hexagonal boron nitride, sulfur replacing nitrogen (SN), at the allowed chemical potentials that minimize its formation energy; r2SCAN+rVV10 with HSE06 band edges (remark: The perfect crystal gains by a distortion that a defect or a carrier set off in another calculation, so it is probably unstable at 0 K, and these numbers are for the undistorted form); energy of formation for net charge +1 with the electron chemical potential at the VBM 0.15 eV; energy of formation for net charge 0 with the electron chemical potential at the VBM 4.08 eV; energy of formation for net charge -1 with the electron chemical potential at the VBM 8.69 eV
Cu₂CdGeSe₃S (No. 8), nitrogen replacing sulfur (NS), at the allowed chemical potentials that minimize its formation energy; r2SCAN with HSE06 band edges; defect formation enthalpy with the Fermi energy at midgap 2.59 eV
sudburyite (palladium antimonide) (No. 194), (101̄1) surface, terminated by Pd over Sb; r²SCAN; work function φ 4.54 eV
silver tetrafluoroaurate (No. 140), silver vacancy defect (VAg); r2SCAN with HSE06 band edges (remark: further charges may be stable); full width at half maximum of the emission band at 300 K for electron capture at charge 0 0.33 eV
Ag₂CdZn₃Ga₂S₈ (No. 1), cadmium vacancy defect (VCd); DD-RSH-CAM (remark: further charges may be stable); (2+/0) charge transition level above the VBM 0.82 eV; (2+/0) charge transition level below the CBM 2.47 eV; (0/2-) charge transition level above the VBM 1.23 eV; (0/2-) charge transition level below the CBM 2.05 eV
Cu₃Nb₂O₈ (No. 2); r²SCAN; calculated direct gap Eg^dir 1.14 eV; vs experiment: Cu3Nb2O8 (P-1): band gap = 2.5 eV (film, 145 nm, 295 K, UV-vis absorption edge)
Cu2HgSiSe2S2 (Fmm2), N on Se's site; r2SCAN with HSE06 band edges (remark: further charges may be stable); acceptor ionization energy (0/-) 0.44 eV; (0/-) charge transition level below the CBM 0.88 eV
pyroxmangite (MnSiO3) (P-1), (100) surface, ending in O (out of MnO3) over Mn (out of MnO), O (out of MnO), MnO2 (out of MnO3) and Si; r2SCAN+U; O surface-atom displacement along the outward normal, referenced to the slab center 0.00 Å
MnInGaF6 (P312), (2-1-14) surface, ending in F over MnInGaF4, from the bulk band edges; r2SCAN+U; electron affinity 2.96 eV
m-zirconium dioxide, oxygen vacancy defect adjacent to magnesium replacing zirconium (VO–MgZr); r²SCAN; association energy (Mg_Zr′′ + Vac_O•• → (Mg_Zr–Vac_O)×, positive means attraction) 1.55 eV; association energy (Mg_Zr′′ + Vac_O• → (Mg_Zr–Vac_O)′, positive means attraction) 0.87 eV; association energy (Mg_Zr′′ + Vac_O× → (Mg_Zr–Vac_O)′′, positive means attraction) 0.04 eV
Ba₇CaIr₂O₁₂ (No. 155), (101̄1) surface, terminated by Ba over O, from the bulk band edges; r²SCAN (remark: The ionisation energy lies outside the usual range, so it may be wrong); electron affinity 2.73 eV
ScRuGa (No. 74), (101) surface, terminated by half a layer of Ga over Sc; r²SCAN; E_surf 1.60 J/m2
SZO (No. 62), strontium-on-zirconium antisite (SrZr); HSE; (4+/3+) charge transition level above the VBM 0.64 eV; (4+/3+) charge transition level below the CBM 4.67 eV
HfZr₃O₈ (No. 1), neutral hafnium vacancy defect (VHf), under hafnium-rich conditions; r²SCAN; change in total magnetization 0.0 μB
cubic Zn₂Ti₃O₈, vanadium replacing zinc; HSE (remark: further charges may be stable); (3+/2+) charge transition level above the VBM 2.43 eV; (3+/2+) charge transition level below the CBM 1.99 eV; (2+/+) charge transition level above the VBM 2.53 eV; (2+/+) charge transition level below the CBM 1.89 eV
Ba₁₂Ga₃O₄ (No. 204), (100) surface, terminated by Ga (out of Ba₄Ga₃) over 2 Ba; r2SCAN+rVV10; work function φ 2.96 eV